[DFT-PBE] cesium sodium ruthenium oxide (Cs2NaRuO4) (space group P-1): formation enthalpy = -1.27 eV per atom
[DFT-PBE] Ba2ScUO6 (space group Fm-3m): formation enthalpy = -3.25 eV per atom
[a learned potential (on structures that it relaxed and DFT didn't)] lutetium copper tungsten oxide (LuCuW2O8) (space group P-1), ion: Cu, by: vacancy, directions: 1: MLIP migration energy for vacancy-mediated Cu diffusion along the most favorable pathway = 1.74 eV
[DFT-r2SCAN] aluminum ruthenium oxide (AlRuO4) (space group P-421m): degree of spin polarisation of a current flowing in the best direction = 0.0 %, largest altermagnetic splitting between spin-up and spin-down bands = 0.00 eV, average altermagnetic spin splitting = 0.000 eV, energy gain of the most stable altermagnetic configuration over the lowest non-altermagnetic one = -2.3 meV per magnetic atom
[r2SCAN0] B2 NaCl (space group Pm-3m): calculated band gap Eg = 6.64 eV [measured: NaCl (Fm-3m): band gap 9.0 eV]
[DFT-r2SCAN] rubidium zinc gallium arsenide (RbZnGaAs2) (space group I-4m2): net spin moment = 0.00 μB/atom
[DFT-r2SCAN] lithium zinc tungsten oxide (Li2ZnWO5) (space group P4/nmm): calculated band gap Eg = 3.75 eV
[PBE force theorem] Mn-Fe-Pd-Cu compound Mn2FePd6Cu (space group I-4m2), transition: Néel: Curie-Weiss temperature ΘCW from force-theorem exchange parameters = -450 K, force-theorem magnon bandwidth = 138 meV, magnon velocity from the magnetic force theorem = 12.3 km/s
[DFT-r2SCAN] cesium nickel platinum oxide (Cs4Ni3PtO8) (space group Cm) (remark: the magnetic order is undecided): maximum local moment m_max = 0.68 μ_B, volume magnetization μ0M = 0.00 T, lowest energy among non-FM spin configurations, referenced to FM = -1 meV per magnetic atom
[DFT-PBE] ScTaOs2 (space group Fm-3m): formation enthalpy = -0.52 eV per atom
[DFT-r2SCAN] iron nickel germanide (FeNi6Ge) (space group Fm-3m): net spin moment = 0.76 μB/atom
[DFT-r2SCAN] Na2VO2 (space group P-3m1): ρ = 3.10 g/cm^3, energy relative to competing phases = 76 meV per atom, cohesive energy (E_coh) = 4.35 eV per atom, DOS at the Fermi level = 0.32 per eV per atom
[DFT-r2SCAN] Li5(CN2)N (space group P3m1), no spin: ρ = 1.73 g/cm^3, cohesive energy (E_coh) = 3.91 eV per atom
[r2SCAN+rVV10] TiCCl4F4 (space group P-1): formation enthalpy = -1.93 eV per atom
[r2SCAN+rVV10] NiMn2Se4 (space group C2/m): formation enthalpy = -0.59 eV per atom
[DFT-r2SCAN] Na-Pb-Bi compound Na3Pb3Bi2 (space group I4122), spin-paired calculation: ρ = 7.86 g/cm^3, cohesive energy (E_coh) = 2.28 eV per atom, DOS at the Fermi level = 0.407 per eV per atom
[DFT-PBE] La-Al compound La3Al (space group Fm-3m): net spin moment = 0.00 μB/atom
[DFT-r2SCAN] ThB2O5 (space group P21/m): net spin moment = 0.00 μB/atom
[PBE0] rubidium hafnium fluoride (Rb2HfF6) (space group I4/m): formation enthalpy = -3.56 eV per atom
[r2SCAN+rVV10] NaLa2(CO3)3F (space group P-6m2): formation enthalpy = -2.60 eV per atom
[r2SCAN+rVV10] CsSc(SeO3)2 (space group P63mc): V/N = 17.9 Å3/atom [measured: CsSc(SeO3)2 (Pnma): volume 17.12 Å³/atom (298 K, diffraction)]
[DFT-PBEsol] LaEuO2I2 (space group P4mm): f-electron excitation energy to the unoccupied bands in the Hubbard-I approximation = 8.4 eV
[DFT-PBE] Heusler Pd2ZrSn: ρ = 9.61 g/cm^3, energy relative to competing phases = 29 meV per atom, cohesive energy (E_coh) = 4.92 eV per atom, DOS at the Fermi level = 0.44 per eV per atom
[r2SCAN+rVV10] Co3CrO4(OH)4 (space group P-1): net spin moment = 0.00 μB/atom
[DFT-r2SCAN] TiCuAl (space group Amm2), no spin: formation enthalpy = -0.29 eV per atom
[DFT-r2SCAN] NaRhGeO4 (space group Pnma): V/N = 10.1 Å3/atom
[DFT-r2SCAN] La2Y4Se9S2 (space group Pm), spin-paired calculation: V/N = 24.5 Å3/atom
[r2SCAN+rVV10] (PH4)(PHF2)2(PO2F2) (space group C2): ρ = 2.05 g/cm^3, energy relative to competing phases = 125 meV per atom, cohesive energy (E_coh) = 3.61 eV per atom
[vdW-DF-cx] barium protactinium nitride (Ba2PaN2) (space group P-3m1): net spin moment = 0.00 μB/atom
[r2SCAN+rVV10] ArAs2 (space group P-3m1): ρ = 3.51 g/cm^3, energy relative to competing phases = 27 meV per atom, cohesive energy (E_coh) = 2.05 eV per atom
[DFT-HSE06] cesium gold tantalum sulfide (CsAu2TaS4) (space group P2): calculated minimum direct band gap = 2.73 eV
[DFT-r2SCAN] Li3SCl (space group R3c): ρ = 1.67 g/cm^3, energy relative to competing phases = 82 meV per atom, cohesive energy (E_coh) = 3.45 eV per atom